Computed values

formula; symmetry; case; theory; theoretical band gap [eV]; measured
monoclinic VNbO4(001) surface; C2/m, no. 12; t_film = 18.7 Å; HSE06 hybrid DFT; 2.38; -
monoclinic Cd2Hg2Zn4SeS7; Pm, no. 6; -; HSE06 hybrid DFT; 1.80; -
perovskite CdSnO3(100) surface; -; t_film = 11.2 Å; HSE06 hybrid DFT; 2.46; bulk CdSnO3 (Pnma): optical gap = 3.0 eV (at an unstated temperature)
orthorhombic Ca2PtO4(100) surface; Pbam, no. 55; t_film = 11.4 Å; HISS+SOC; 2.16; -
tetragonal MgY2Au(110) surface; P4/mmm, no. 123; t_film = 10.4 Å; HSE06 hybrid DFT; 0.00; -
rhombohedral SrGeF(11-20) surface; R-3m, no. 166; t_film = 6.1 Å; DFT (PBEsol); 0.00; -
MgCrO3; R-3; (10-11) surface, 8.2 Å film; HSE06 hybrid DFT; 1.19; -
cubic ReAl12(001) surface; Im-3, no. 204; t_film = 7.5 Å; r2SCAN meta-GGA; 0.00; -
CaLaAgTe3; P21/m; (010) surface, 8.7 Å film; HSE06 hybrid DFT; 1.77; -
orthorhombic Nb2Pd4TlGa; Pmmm, no. 47; -; r2SCAN+SOC; 0.00; -
monoclinic Mo2Sb3(100) surface; C2/m, no. 12; t_film = 17.8 Å; DFT (PBEsol); 0.00; -
tetragonal Sc2MoGa5; I4mm, no. 107; -; vdW-DF-C09; 0.00; -